r2SCAN meta-GGA run on MnNi2Cu intermetallic [P4/mmm, no. 123] finished: cell volume per atom = 11.4 Å3/atom
r2SCAN meta-GGA run on monoclinic GeO2 [P21/c, no. 14] finished: cell volume per atom = 9.2 Å3/atom; vs expt.: GeO2 (P42/mnm): volume = 9.26 Å³/atom (diffraction)
r2SCAN+rVV10 run on CuNd2RbS3Se [Cmcm, no. 63] finished: cell volume per atom = 25.6 Å3/atom
r2SCAN+rVV10 run on sodium lead arsenide NaPbAs [P63mc, no. 186] finished: cell volume per atom = 27.9 Å3/atom
r2SCAN+U+rVV10 run on Rb2CrI2Cl2 [Cmce] finished: cell volume per atom = 33.4 Å3/atom
r2SCAN+U+rVV10 run on K2CeCuCl8 [P-1] finished: cell volume per atom = 28.1 Å3/atom
r2SCAN+rVV10 run on Cs3YBi2 intermetallic [Ibam, no. 72] finished: cell volume per atom = 51.3 Å3/atom
r2SCAN meta-GGA run on Ta2Rh9Zn [P4/mmm] finished: cell volume per atom = 14.2 Å3/atom
r2SCAN+U run on CoF3 [C2/c] finished: cell volume per atom = 12.0 Å3/atom; vs expt.: CoF3 (R-3c): volume = 12.09 Å³/atom (diffraction)
r2SCAN meta-GGA run on Ca3Au [Cmcm] finished: cell volume per atom = 33.0 Å3/atom; vs expt.: Ca3Au (Pnma): volume = 33.03 Å³/atom (diffraction)
r2SCAN+rVV10 run on lead protactinium bromide PbPaBr6 [R-3, no. 148] finished: cell volume per atom = 35.0 Å3/atom
r2SCAN+rVV10 run on BrClS2Ta [P-1, no. 2] finished: cell volume per atom = 23.0 Å3/atom
r2SCAN+rVV10 run on cubic Br3CsPb [Pm-3m, no. 221] finished: cell volume per atom = 40.7 Å3/atom; vs expt.: volume = 40.45 Å³/atom (diffraction)
r2SCAN meta-GGA run on LaBiSnO6 [P-31c] finished: cell volume per atom = 15.0 Å3/atom
r2SCAN meta-GGA run on Dy4B6O15 [C2/c] finished: cell volume per atom = 9.5 Å3/atom
r2SCAN+rVV10 run on ordered La4Sb1.5As1.5 [C2, no. 5] finished: cell volume per atom = 30.1 Å3/atom